When V5CN4 [R-3m] ((11-20) plane strained biaxially by -2%) is calculated with PET-OMAD-S (machine-learned potential), the strain energy is 11.38 meV/atom and the mean in-plane stress (negative in compression) is -10.78 GPa.
When ZrGeSi2O8 [P3m1] is calculated with DFT (LDA), the theoretical lowest direct band-gap energy E_dir is 4.164 eV.
We ran DFT-PBEsol on Li6PBi [P-6m2] (+1.5% biaxial strain in the (0001) plane, other dimensions held) and found that its strain energy is 2.334 meV/atom and its mean in-plane stress (negative in compression) is 1.363 GPa.
We ran DFT-PBE on ZrTaAlC [P3m1] and found that its N(E) within ~0.4 eV of E_F is 0.361 states/eV per atom.
When HfMn [P-6m2] is calculated with MACE-MPA-0 (machine-learned potential) (remark: not the ground state; doubtful: it relaxed to a cell whose proportions differ from the given one's by over 8%), the C11 is 122.7 GPa, the C12 is 147.2 GPa, the C13 is 48.00 GPa, the C33 is 139.4 GPa and the C44 is 45.74 GPa.
When hafnium orthosilicate [Cmc21] is calculated with r2SCAN0, the theoretical lowest direct band-gap energy E_dir is 7.397 eV.
We ran PET-OMAD-S (machine-learned potential) on 6H-SiC [P63mc] (-0.8% biaxial strain in the (0001) plane) and found that its strain energy is 2.415 meV/atom and its mean in-plane stress (negative in compression) is -4.724 GPa.
When Mo2WS5Se [P3m1] is calculated with PBE+D3(BJ), the formation enthalpy is -0.9 eV atom⁻¹.
Experimentally, unstrained Si3N4 (amorphous) has a band gap of 5.0 eV (298 K). When β-trisilicon tetranitride (+1.5% strain applied along the [0001] axis) is calculated with AM05, the theoretical band gap is 3.8 eV.
We ran revTPSS on W2MoCrN4 [P3m1] ((10-10) plane strained biaxially by -1%) (remark: doubtful) and found that its N(E) within ~0.2 eV of E_F is 0.450 states/eV per atom.
When PbSrTa2O6 [P4/mmm] is calculated with MACE-MPA-0 (machine-learned potential) (remark: without LO-TO splitting), the maximum zone-center phonon frequency (no LO-TO splitting) is 557 cm^-1.
When an ultrathin sheet of HfSnS2Se2 (under an in-plane biaxial strain of +3%) is calculated with DFT-HSE06, the theoretical band gap is 0.2 eV.
When ordered Na0.5Li1.5S [Fd-3m] is calculated with PW91, the theoretical band gap is 3.4 eV.
When Na2NdBiSb [P4/nmm] is calculated with DFT-PBE, the net magnetic moment μ is 0.7 Bohr magnetons per atom.
We ran DFT (LDA) on ordered Hf0.5Ti0.5Si [Cmmm] and found that its atomic volume is 15 A^3/atom.
When InGa2P2As [I-4m2] is calculated with PET-OMAD-S (machine-learned potential), the bulk modulus K is 68 GPa.
When GaB3P4 [Imm2] (at 3 gigapascals) is calculated with r2SCAN+rVV10, the N(E) within ~0.2 eV of E_F is 0.039 states/eV per atom.
When Hf3ZrS8 [P-4m2] (on the lattice of Hf3TiS8) is calculated with vdW-DF-cx, the effective mass of electrons is 0.46 m_0.
We ran DFT-HSE06 on phosphorus(III) iodide [R-3] and found that its theoretical band gap is 2.7 eV.
We ran DFT-PBEsol on ordered Zr0.25Ti0.75Si2 [Amm2] (-1.5% strain applied along the [100] axis) (remark: doubtful: the average over energy may be far from the value at the Fermi level itself, and can even change the other way) and found that its N(E) within ~0.4 eV of E_F is 0.292 states/eV per atom.
When CaMgF4 [P4/mmm] is calculated with DFT-HSE06, the theoretical band gap is 8.5 eV.
Experiment gives InN (F-43m) a highest zone-centre phonon of 457 cm⁻¹ (film, Raman scattering). We ran PBE+rVV10L on rock-salt indium(III) nitride (at 3 gigapascals) (remark: without LO-TO splitting) and found that its maximum zone-center phonon frequency (no LO-TO splitting) is 283 cm^-1.
We ran PET-MAD-S 1.6 (machine-learned potential) on InGaSb2 [Cm] and found that its atomic volume is 32 A^3/atom.
We ran DFT-PBEsol on MnCo3 [P4/mmm] (-2% biaxial strain in the (001) plane) and found that its strain perpendicular to the (001) plane is 2.836 %.